| crystal | symmetry | method | result | expt. |
|---|---|---|---|---|
| GaSiO3 | P-31m | r²SCAN | lattice thermal conductivity along the most conductive direction at 300 K (BTE, r2SCAN) 29.23 W/(m·K) | - |
| C$_{3}$H$_{8}$ON$_{2}$F | P1 | HSE06+D3 | V/N 8.0 A^3/atom | volume = 8.15 Å³/atom (293 K, diffraction) |